According to DFT (LDA), an atomically thin sheet of CdZnCl4 (C2/m, monoclinic) (number of layers: 2) has a theoretical minimum direct band gap of 3.745 eV.

According to DFT-PBEsol, Hf3ZrO8 (Pmm2) has an a of 3.572 angstrom, a unit-cell parameter b of 7.142 angstrom and a unit-cell edge length c of 5.169 angstrom.

According to PBE+D3(BJ), an atomically thin sheet of GaS (R-3m, rhombohedral) (number of layers: 3) has a cleavage energy Ecl of 0.30 J m⁻².

At the DFT-PBE level, a neutral Ti antisite on the Ba site (TiBa) in tetragonal BaTiO3 (supercell of 40 atoms) shows an average nearest-neighbor outward relaxation at the defect site of -0.046 angstrom and a max. displacement of host atoms of 0.188 angstrom.

At the DFT-PBE level, a neutral Sb-site vacancy (VSb) in a sheet of BiSbSeTe2 (supercell of 35 atoms) shows a theoretical widest gap in the density of states around EF of 0.881 eV and a theoretical HOMO-LUMO energy gap ΔEHL of 0.000 eV.

According to MS2, a sheet of Ge2PbC3 (under +1.2% of biaxial strain in its plane) has an electronic density of states near the Fermi level (within about 0.4 eV) of 0.164 states/eV per atom.

According to DFT-PBEsol, the (001) surface plane of B1 ZrC (11.7 Å thick film) has an electronic density of states near the Fermi level (within about 0.2 eV) of 0.175 states/eV per atom.

According to HSE06@PBE, an atomically thin sheet of 2H-SnS2 (P-3m1, trigonal) (number of layers: 5) has a theoretical bandgap energy of 2.18 eV. In the lab, SnS2 (P-3m1) shows a band gap of 2.27 eV (monolayer).

At the PBE+D4 level, In3Se2S (Cm, monoclinic) (remark: doubtful: it includes the strain energy of another functional's geometry) shows a formation energy from the elements of -0.51 eV atom⁻¹.

At the DFT-PBEsol level, the (001) surface plane of CoPtSi2 (P2_1, monoclinic) (4.7 Å thick film) (remark: doubtful) shows an electronic density of states near the Fermi level (within about 0.2 eV) of 0.514 states/eV per atom.

According to HSE06@PBE, an atomically thin sheet of Sn2ZnO3 (P2_1/m, monoclinic) (number of layers: 2) has a theoretical bandgap energy of 1.84 eV.

According to rev-vdW-DF2, SnBiSbTe4 (R3m) has an average volume per atom of 33.4 Å³ per atom.

According to PET-MAD-S 1.6+D3(BJ) (machine-learned potential), Rb5Ca2As3 (I4/mmm) has a formation energy from the elements of -0.75 eV atom⁻¹.

At the revPBE level, In2BrI (Amm2) shows a theoretical widest gap in the density of states around EF of 1.751 eV and a theoretical HOMO-LUMO energy gap ΔEHL of 1.751 eV.

According to DFT-PBE, the (11-20) surface plane of Ga3PAsSb (P3m1, trigonal) (6.1 Å thick film) has an ionization energy of 4.89 eV.

According to DFT-PBE, an atomically thin sheet of PtS2 has an electron affinity χ of 4.51 eV.

According to DFT-PBE, Mo substituting for Hf in Al4Hf2C5 (C2/m) (1 in 6) has a substitution energy E_sub of 2.29 eV.

According to DFT-PBE, PdPt3S3Te (Pm, monoclinic) (remark: doubtful: it includes the strain energy of another functional's geometry) has a formation energy from the elements of -0.25 eV atom⁻¹.

According to DFT-PBE, the (100) surface of RbCuTe (P4/nmm) (7.1 Å film) has an electron affinity χ of 2.12 eV.

According to DFT (LDA), GeBi2Se2Te2 (R3m, rhombohedral) has a theoretical minimum direct band gap of 0.408 eV.

At the DFT-PBEsol level, the (110) surface plane of face-centered cubic Pd (6.8 Å thick film) shows an electronic density of states near the Fermi level (within about 0.2 eV) of 2.252 states/eV per atom.

According to DFT (LDA), the (0001) surface plane of corundum-type In2O3 (R-3c, rhombohedral) (4.8 Å thick film) has a mean nearest-neighbor separation of 2.006 angstrom, a geometric slab thickness excluding atomic radii of 3.101 angstrom and a shortest interatomic distance of 1.975 angstrom.

At the WC level, the (0001) surface plane of Li3Ag (P6_3/mmc, hexagonal) (11.6 Å thick film) shows a surface energy of 0.80 J m⁻².

According to DFT (LDA), an atomically thin sheet of Td-WTe2 (number of layers: 2) (remark: doubtful: the result may have an error that comes from the set-up or the analysis) has a vacuum work function of 4.65 eV. In the lab, WTe2 (Pmn21) shows a work function of 4.9 eV ((001) face, laser ARPES).